DFT results

[PBE] Zr2S3Se (P-3m1), neutral Zr vacancy (site 2 of 3), 36-atom cell, from the pure elements (remark: doubtful: it includes the strain energy of another functional's geometry): defect formation energy = 6.99 eV
[MACE-MPA-0 (machine-learned potential)] GaAlO3 (Cm), neutral Ga-on-Al antisite (6-fold site), 30-atom cell, from the pure elements: defect formation energy = 2.88 eV
[MACE-MPA-0 (machine-learned potential)] Al2NbNi (I-4m2): shear modulus (Hill average) = 34.66 GPa, Young's modulus (Hill average) = 96.44 GPa, elastic constant C11 = 186.2 GPa, elastic constant C12 = 181.4 GPa, elastic constant C13 = 104.7 GPa, elastic constant C33 = 190.8 GPa
[PBEsol] Ti2HfCN2 (P-3m1), Mo substituting for Ti, 1 in 8: density of states within about 0.4 eV of the Fermi level = 0.308 states/eV per atom
[PBEsol] HfTiO4 (hafnium titanate) (I41/a): volume = 10.5 Å³ per atom
[PBEsol] Cs2O (cesium monoxide) (Pnnm), (001)-oriented surface, 4.2 Å film: computed band gap = 0.26 eV [expt.: bulk Cs2O (R-3m): optical gap = 1.65 eV (an indirect edge, at 4.2 K, by optical absorption)]
[LDA] GeN8Si3SnZr (R3m), neutral vacant nitrogen site (Va_N) (next to 1 Ge, 2 Si and 1 Zr), 28-atom cell (remark: doubtful: the moment doesn't fit the electron count, so bands are partly filled on this k-mesh): net spin moment of the cell = 0.784 μB, largest spin moment on one atom = 0.156 μB
[PBEsol] AgCuSn (I4/mmm), (001) surface, 13.3 Å film: mean distance to the nearest neighbour = 2.689 Å, distance between the film's outermost nuclei = 11.20 Å, shortest distance between two atoms = 2.585 Å